Simulation summary

rhombohedral cesium germanium tribromide (R3m) / r²SCAN+rVV10 / computed Kane energy of the transition across the least direct gap 3.23 eV / computed height of the onset of absorption above the band gap 0.13 eV
potassium bromate (R3m) / r2SCAN (remark: without LO-TO splitting) / highest zone-center phonon 800 cm⁻¹
GaPt2Fe3 (Cmmm) / r²SCAN+rVV10 / spin polarisation of the current 63 % / root-mean-square Fermi velocity 6.36 10⁵ m/s / lowest plasma frequency of any direction 5.40 eV / resistivity times mean free path 11.3 10⁻¹⁶ Ω m² / resistivity times mean free path, along the best axis 10.3 10⁻¹⁶ Ω m² / resistivity times mean free path, along the worst axis 12.4 10⁻¹⁶ Ω m²
Lu2TeS2 (Immm) / r2SCAN (remark: without LO-TO splitting) / highest zone-center phonon 323 cm⁻¹
AgLiBr2 (I-42d) / r2SCAN / electronic permittivity by r2SCAN 3.29
sodium peroxide (P6_3/mmc) / r2SCAN / energy above competing phases 15 meV/atom
Cd2LaSbO6 (P4_2/n) / r2SCAN / computed band gap 1.99 eV
CuBaSbSe3 (Cmcm) / a calculation of effective masses (r²SCAN on HSE06's structure, without spin-orbit coupling) / hole mass in the lightest direction 0.19 mₑ / hole mass in the heaviest direction 0.48 mₑ / holes' distance to the next band at their edge 0.62 eV / electrons' least distance to the next band, among the states near their edge 0.01 eV / holes' least distance to the next band, among the states near their edge 0.48 eV / mean mass of the heavier carrier in r2SCAN 0.30 mₑ
ZrBi2B2O8 (R-3m) / r²SCAN+rVV10 / formation energy -2.25 eV per atom
YGaI (P-3m1) / PBEsol / product of λ and the phonons' mean square energy 55 meV² / logarithmic mean energy of the phonons that couple 13.7 meV
Cd5Te4Cl2 (P42/nmc) / r²SCAN+rVV10 / hole mass in the heaviest direction 11.72 mₑ / holes' distance to the next band at their edge 0.00 eV / electrons' least distance to the next band, among the states near their edge 0.26 eV / holes' least distance to the next band, among the states near their edge 0.00 eV / distance from the electrons' edge to the other spin's 0.00 eV / distance from the holes' edge to the other spin's 0.00 eV
ZnLi2TeSe (P3m1) / r2SCAN / density 4.38 g/cm³ / cohesive energy 2.93 eV/atom
Co2LaB2 (I4/mmm), wavelength: 633, thickness: 10 / r²SCAN, for the best-conducting or the mean polarisation / energy of the lowest plasmon for the best-conducting or the mean polarisation 13.95 eV
lithium monosilicide (P4/mmm) / r2SCAN / formation energy -0.14 eV per atom; vs measured: LiSi (I41/a): formation enthalpy = -36.61 kJ/mol (powder, 298 K)
AlBaSi (P-6m2) / linear response in r²SCAN / electron-phonon coupling λ in r2SCAN 0.73
Hg2AgTe2I (Cmc2_1) / r2SCAN / formation energy -0.24 eV per atom